crystal, symmetry, case, expt., method, remark, m_e* [m_e]
BaAl4O7, P63/m, -, -, DFT (LDA), -, 0.46
Mo4Te5S3, Cm, -, -, r2SCAN+rVV10, doubtful, 0.74
InSbS4, P2/m, -, -, r2SCAN+rVV10, -, 0.53
CsClF₆, No. 166, -, -, DFT (r2SCAN), doubtful, 2.34
Cs4Sn3PbBr12, I4/m, -, -, mBEEF, -, 0.20
Mg₂CdZn₂Te₅, No. 119, -, -, TM, -, 0.14
BPSe₄, No. 82, -, -, optB86b-vdW, -, 1.08
Zn₅STe₄, No. 44, -, -, DFT (PBEsol), -, 0.10
Mg₂HgZnSe₄, No. 121, -, -, WC, -, 0.11
MgSnGe₂O₆, No. 146, -, -, hybrid DFT (HSE06), -, 0.34
YBr₃, No. 148, "two-dimensional crystal, 1-layer-thick film", -, HISS, -, 1.11
Cs₂CoSeSF, No. 156, -, -, r2SCAN+rVV10, doubtful: a label or description may not fit the structure that was computed, 0.91
SrYCuSTe₂, No. 63, -, -, MVS, -, 0.45
KRhTe2, R3m, -, -, DFT (PBEsol), -, 0.22
Pb3SnO6, R-3, -, -, r2SCAN+rVV10, -, 1.76
KS, No. 189, -, -, DFT (r2SCAN), -, 0.51
Ca₂MnO₄, No. 55, -, -, r2SCAN+rVV10, -, 1.23
Sr₃In₃SnGe₂H₃, No. 146, -, -, SCAN+rVV10, doubtful, 0.24
Mg₂MoWN₄, No. 12, -, -, DFT (PBEsol), -, 0.62
SrMg₅TeSe₅, No. 1, -, -, DFT (r2SCAN), -, 0.37
Zn₁₂SiGe₅O₂₄, No. 1, -, -, DFT (r2SCAN), -, 0.32
Al5P2Sb3, Imm2, -, -, DFT (r2SCAN), -, 0.37
In₂Sb₄Te₉, No. 8, "two-dimensional crystal, 2-layer stack", -, r2SCAN+D3(BJ), doubtful, 0.37
Mg₂CdZnO₄, No. 156, -, -, SOGGA, -, 0.23
zinc-blende CdSe, No. 216, -, "CdSe (F-43m): electron mass 0.119 m_e (film, doped, 10.5 nm, 4.2 K, cyclotron resonance)", DFT (LDA), -, 0.04
RaCa2Sb2, P-3m1, -, -, SCAN, -, 0.53
Se₅S₃, No. 1, -, -, PBEsol+D3, doubtful: the gap is so narrow that the bands may be inverted, 0.18
HfTi₂SiO₈, No. 35, -, -, HISS+SOC, -, 1.17
Zn3Cd2S4Se, P1, -, -, DFT (r2SCAN), -, 0.16
YHBrI, No. 164, -, -, DFT (LDA), "doubtful: differences from other cells or methods may come from unequal k-meshes, smearings or other settings", 0.83
PoHgSe₂, No. 12, "two-dimensional crystal, 4-layer stack", -, MGGAC, -, 0.30
MgHgTe2, I-42d, -, -, r2SCAN+D3(BJ), -, 0.13